{"formula": "Zr3MoRh2", "sg": "P4/mmm", "xc": "DFT (r2SCAN)", "cell parameter a [Å]": 3.320, "c-axis lattice parameter [Å]": 9.773}
{"formula": "Tl2PbHfSe4", "sg": "C2/c", "xc": "DFT (r2SCAN)", "cell parameter a [Å]": 16.08, "cell parameter along the b axis [Å]": 8.553, "c-axis lattice parameter [Å]": 7.056, "lab value": "a = 15.948, b = 8.472, c = 6.973 Å (on the paper's own axes)"}
{"formula": "Y6GaSb2", "sg": "P-62m", "xc": "DFT (r2SCAN)", "cell parameter a [Å]": 8.229, "c-axis lattice parameter [Å]": 4.303, "mass density [g/cc]": 5.571, "mean distance to the closest neighbouring atom [Å]": 3.113, "shortest interatomic distance [Å]": 2.980}
{"formula": "Ta3B2", "sg": "P4/mbm", "case": "gallium replacing boron, 12.5% Ga-doped", "xc": "DFT (r2SCAN)", "cell parameter a [Å]": 6.273, "c-axis lattice parameter [Å]": 3.318, "average distance from the impurity site to its closest neighbour [Å]": 2.122, "volume change per atom [%]": 3.900}
{"formula": "Hf2Si", "sg": "I4/mcm", "case": "palladium replacing silicon, 12.5% Pd-doped", "xc": "DFT (r2SCAN)", "cell parameter a [Å]": 6.553, "c-axis lattice parameter [Å]": 5.207, "mean distance between the dopant and its 10 nearest neighbours [Å]": 2.781, "volume change per atom [%]": 0.910}
{"formula": "benitoite-type BaSi4O9", "case": "lithium replacing silicon (6-fold site), 1 in every 8 substituted", "xc": "DFT (r2SCAN)", "cell parameter a [Å]": 6.547, "c-axis lattice parameter [Å]": 9.930, "mean distance between the dopant and its 6 nearest neighbours [Å]": 2.040, "volume change per atom [%]": 7.079}
{"formula": "Au5Ag", "sg": "P-6m2", "case": "gallium replacing gold (site 3 of 3), 20% Ga-doped", "xc": "DFT (r2SCAN)", "cell parameter a [Å]": 2.949, "c-axis lattice parameter [Å]": 13.76, "mean distance between the dopant and its 12 nearest neighbours [Å]": 2.839, "volume change per atom [%]": -1.228}
{"formula": "BaHfWN4", "sg": "P21/m", "xc": "DFT (r2SCAN)", "cell parameter a [Å]": 5.731, "cell parameter along the b axis [Å]": 5.876, "c-axis lattice parameter [Å]": 7.408}